[hybrid DFT (HSE06)] Ta2CN (P-6m2): mean density of states in a window of roughly ±0.4 eV centred on EF = 0.399 states/eV per atom
[GW (G0W0@PBEsol)] BaCaCdAs2 (Cmc2_1): calculated lowest direct band-gap energy E_dir = 1.207 eV
[DFT-PBEsol] EuCu3Mn4O12 (Im-3) (remark: not the ground state): mean density of states in a window of roughly ±0.4 eV centred on EF = 0.578 states/eV per atom, near-EF spin polarization = 62.18 %, largest single-site spin moment (m_max) = 6.256 μB
[DFT-PBEsol] BaPd5Ga2 (Immm): bulk modulus B0 = 109 GPa
[optPBE-vdW] ordered Ba0.5Ca1.5Ge (110) surface (Pmc2_1), d_slab = 4.3 Å: work function = 2.57 eV
[vdW-DF-C09] Cr3N2 (R-3c), (0001) surface, 9.4 Å film (remark: doubtful: it includes the strain energy of another functional's geometry): surface formation energy = 2.69 J/m²
[BEEF-vdW] A15 Mo3Ir, Cd substituting for Ir (CdIr), substituted fraction x = 1/8: mean density of states in a window of roughly ±0.4 eV centred on EF = 1.090 states/eV per atom
[vdW-DF3-opt1] PtPd2Te3Se3 (R3), isolated sheet, 4-layer-thick film: calculated band-gap energy = 0.00 eV
[SCAN+rVV10] Zr7C2N5 (P-1), neutral Zr-site vacancy (VZr) (next to 6 N), 28-atom cell, μi = μi(pure element) (remark: doubtful: it includes the strain energy of another functional's geometry): E_form = 3.40 eV
[hybrid DFT (HSE06)] Ta3Au (P4/mmm), (110) surface, 4.8 Å film: work function = 4.55 eV
[PBEsol+U] NiO (R-3m): largest single-site spin moment (m_max) = 1.720 μB [experiment: ordered moment = 1.8 μB (NaCl type, rhombohedrally distorted, for Ni)]
[hybrid DFT (HSE06)] molybdenum mononitride (P6_3/mmc), Lu substituting for Mo (LuMo) (site 1 of 2), substituted fraction x = 1/16: ΔE_sub = -1.96 eV
[BLYP] PuIn (101) surface (P4/mmm), d_slab = 10.5 Å: mean density of states in a window of roughly ±0.2 eV centred on EF = 2.568 states/eV per atom, near-EF spin polarization = 81.84 %, largest single-site spin moment (m_max) = 5.596 μB
[hybrid DFT (HSE06)] Sc4TiO4Se4 (001) surface (C2/m), d_slab = 16.2 Å: mean density of states in a window of roughly ±0.2 eV centred on EF = 0.081 states/eV per atom
[DFT (r2SCAN)] NiAg2Al5 (11-20) surface (R3m), d_slab = 5.7 Å (remark: doubtful: the cells may differ in a second way, such as a distortion that only some of them made, so their differences needn't come from the stated change): work function = 4.38 eV
[r2SCAN+SOC] MgNi2In (P4/mmm), Li substituting for Mg (LiMg), substituted fraction x = 1/8: ΔE_sub = 0.40 eV
[hybrid DFT (HSE06)] HfTi4C2N3 (C2/m), neutral N vacancy (next to 1 Hf and 5 Ti), 30-atom cell, from the pure elements (remark: doubtful: it includes the strain energy of another functional's geometry): E_form = 2.78 eV
[DFT (r2SCAN)] Tl2HgGeTe4 (100) surface (I-42m), d_slab = 12.5 Å: E_vac − E_CBM = 4.58 eV
[DFT (r2SCAN)] SrSnF6 (Fm-3m), (001) surface, 17.5 Å film: ionization potential = 9.52 eV
[TM] Sn2Mo2S5Se3 (Cm), sheet, 1 layer (remark: doubtful): E_vac − E_CBM = 5.03 eV
[DFT (r2SCAN)] MnCuZn6 (P4/mmm), Fe substituting for Mn, 1 in 4: ΔE_sub = 0.42 eV
[DFT (r2SCAN)] La3Co (001) surface (Pnma), d_slab = 16.2 Å: average nearest-neighbour interatomic distance = 2.596 Å, slab thickness d between the centres of the outermost atoms = 16.12 Å, shortest interatomic distance = 2.211 Å
[hybrid DFT (HSE06)] Sc4AgCu2Zn (R-3m): mean density of states in a window of roughly ±0.4 eV centred on EF = 0.569 states/eV per atom
[vdW-DF2] magnesium orthogermanate (001) surface (Fddd), d_slab = 8.1 Å: calculated lowest direct band-gap energy E_dir = 2.805 eV [experiment: Mg2GeO4 (spinel, Fd-3m): optical gap = 5.1 eV (film, spectroscopic ellipsometry)]
[r2SCAN+D3(BJ)] VSnS3Te (P3m1): mean density of states in a window of roughly ±0.4 eV centred on EF = 0.332 states/eV per atom, near-EF spin polarization = 73.93 %, largest single-site spin moment (m_max) = 1.433 μB
[DFT (LDA)] AuCu4 (010) surface (Immm), d_slab = 7.1 Å (remark: doubtful: it includes the strain energy of another functional's geometry): surface formation energy = 1.75 J/m² [experiment: Cu0.8Au0.2 (alloy): mean surface energy = 1.16 J/m² (1123 K)]
[DFT (r2SCAN)] CuBiSeTe, neutral antisite Se on the Cu sublattice (SeCu) in a sheet, 32-atom cell, μi = μi(pure element): E_form = 1.70 eV
[hybrid DFT (HSE06)] CsKNa2Te2 (P-3m1): calculated band-gap energy = 2.73 eV
[v2-sregTM] iron monoaluminide (Pm-3m): mean density of states in a window of roughly ±0.4 eV centred on EF = 1.103 states/eV per atom, near-EF spin polarization = -69.18 %, largest single-site spin moment (m_max) = 0.697 μB [experiment: ordered moment = 0 μB (for Fe)]
[r2SCAN0] Y3RuO6 (R-3), neutral Cu interstitial (Cu_i), periodic cell with 40 atoms (remark: doubtful): calculated largest gap near EF = 2.224 eV, calculated electronic gap between occupied and empty levels = 2.224 eV
[DFT (r2SCAN)] Ni4Cu3Zn (I4/mmm): E_form = 0.01 eV per atom
[DFT-PBEsol] Rb2NaMnF6 (I4/mmm), (100) surface, 8.8 Å film: E_vac − E_CBM = 4.22 eV